Computed values

- Au$_{2}$K$_{3}$RbP$_{2}$ (Pm), neutral Rb vacancy defect, 32-site supercell: DFT-HSE06 computed largest energy gap near the Fermi level 1.422 eV, computed energy separation between the highest filled and lowest empty states 0.000 eV
- calcium thiosilicate (Fddd), substitutional Ag impurity at the Ca site, 1/8 substitution: DFT-HSE06 computed largest energy gap near the Fermi level 2.588 eV, computed energy separation between the highest filled and lowest empty states 0.974 eV, net magnetic moment of the simulation cell (spin only) 1 Bohr magnetons, highest spin magnetic moment among all atomic sites 0.240 Bohr magnetons
- tetradymite-type Sb$_{2}$SeTe$_{2}$: HSE06+D3(BJ) computed largest energy gap near the Fermi level 0.468 eV, computed energy separation between the highest filled and lowest empty states 0.468 eV; vs measured: band gap = 0.34 eV (296 K, optical transmission)
- ceria (CeO$_{2}$): RS-DDH computed largest energy gap near the Fermi level 3.504 eV, computed energy separation between the highest filled and lowest empty states 3.504 eV; vs measured: band gap = 3.2 eV (cubic)
- ZnBa$_{2}$Si$_{2}$SO$_{6}$ (P1), closely spaced impurity pair: DFT-PBEsol computed largest energy gap near the Fermi level 3.334 eV, computed energy separation between the highest filled and lowest empty states 3.334 eV
- lithium trivanadate (P2$_{1}$/m): DFT-HSE06 computed largest energy gap near the Fermi level 2.971 eV, computed energy separation between the highest filled and lowest empty states 2.971 eV
- Zr$_{4}$S$_{7}$Se (P3m1), substitutional Ta impurity at the Zr site (site 2 of 4), 1/12 substitution: HSE06+D3(BJ) (remark: doubtful) computed largest energy gap near the Fermi level 0.779 eV, net magnetic moment of the simulation cell (spin only) 0.500 Bohr magnetons, highest spin magnetic moment among all atomic sites 0.147 Bohr magnetons
- BaH$_{5}$O$_{3}$Cl (P4/nmm): SG4 computed largest energy gap near the Fermi level 5.101 eV, computed energy separation between the highest filled and lowest empty states 5.101 eV
- Y2ScIn3Se6 (C2/m), Cd substituting for In (site 2 of 2), 1 in 12: DSH computed largest energy gap near the Fermi level 0.521 eV, highest spin magnetic moment among all atomic sites 0.413 Bohr magnetons
- Ir$_{2}$ZnTe$_{4}$ (I4$_{1}$/amd), substitutional Ga impurity at the Zn site, 1/4 substitution: DFT-HSE06 computed largest energy gap near the Fermi level 0.603 eV, computed energy separation between the highest filled and lowest empty states 0.000 eV
- HCuOF (P2$_{1}$/c), neutral F vacancy defect, 32-site supercell: DFT-r2SCAN (remark: doubtful) computed largest energy gap near the Fermi level 1.212 eV
- yttrium indium oxide (P6$_{3}$cm): r2SCAN+D3(BJ)-ATM computed largest energy gap near the Fermi level 2.657 eV, computed energy separation between the highest filled and lowest empty states 2.657 eV; vs measured: band gap = 3.8 eV (powder, diffuse reflectance edge)